crystal	space group	case	theory	remark	theoretical VBM–CBM gap [eV]	measured
vacancy-ordered double perovskite Cs2SnCl6	-	+1.5% equibiaxial strain in (001)	HSE06@PBE	-	4.02	unstrained Cs2SnCl6 (Fm-3m): optical gap 4.66 eV (diffuse reflectance)
rutile GeO2	-	+2% (001) biaxial strain, out-of-plane dimension fixed	revPBE+D3	-	0.48	unstrained GeO2 (rutile, P42/mnm): band gap 4.6 eV
trigonal BaK2S2	P-3m1	-	PBE	-	2.67	-
Bi2Te3	-	sheet, +0.5% biaxial strain in its plane	MS2	-	1.02	-
PtSe2	-	isolated sheet, -2% in-plane biaxial strain	r2SCAN	-	1.49	-
trigonal ordered GaTe0.25Se0.5S0.25	P3m1	-1.2% equibiaxial strain in (0001)	PBE+D3(BJ)	-	0.56	-
tetragonal NbS2	I41/a	-	PBE	-	0.00	NbS2 (phase not stated): band gap 0 eV (a metal, no gap)
monoclinic Bi2RuCoO6	C2/m	under 3 GPa pressure	HSE06	-	0.00	-
trigonal ordered GeS0.2Se1.8	P3m1	-	PBE+D3(BJ)	-	0.00	-
Cd2Sn2Se3S	I4/mmm	at 1 GPa	LDA	-	0.00	-
trigonal MgSnN2	P3m1	cell parameters taken from MgGeN2	HSE06	-	1.51	unstrained MgSnN2 (alloy, Fm-3m): band gap 2.3 eV
rhombohedral BiScO3	R3c	under 5 GPa pressure	HSE03	-	3.95	-
hexagonal Cs2Zn3N2Se	P6/mmm	under 1.5 GPa pressure	PBE	-	0.50	-
cubic HgTe	F-43m	under 3 GPa pressure	HSE06	-	0.00	HgTe (F-43m) at ambient pressure: band gap 0.0 eV (300 K)
Sb2Te3	Pnma	+1% biaxial strain in the (100) plane	r²SCAN0	doubtful	1.53	Sb2Te3 (phase not stated): band gap 0.3 eV (approximate value, p-type)
TaVN2	P-6	+0.75% uniaxial strain along [1-100]	LAK	-	0.00	-
ReMoS3Se	P3m1	-	PBEsol	-	0.00	-
hexagonal BN	-	-0.75% strain applied along the [1-100] axis	GFN1-xTB (tight binding)	-	3.37	unstrained BN (hexagonal, P63/mmc): band gap 5.95 eV (single crystal, direct)
trigonal InGa3Al2N6	P3m1	-	WC	-	0.93	-
zinc-blende AlAs	F-43m	-	HSE06@PBE	-	2.10	band gap 2.16 eV
trigonal PbMgSeTe	P3m1	-	WC	-	0.91	-
spinel FeCr2O4	-	-	HSE06	-	0.00	FeCr2O4 (Fddd): band gap 2.5 eV (single crystal, 10 K, optical conductivity onset from reflectivity)
orthorhombic Cr2O5	Pmmn	-	r2SCAN	doubtful	0.57	-
B2 LuHg	-	-	WC+SOC	-	0.00	-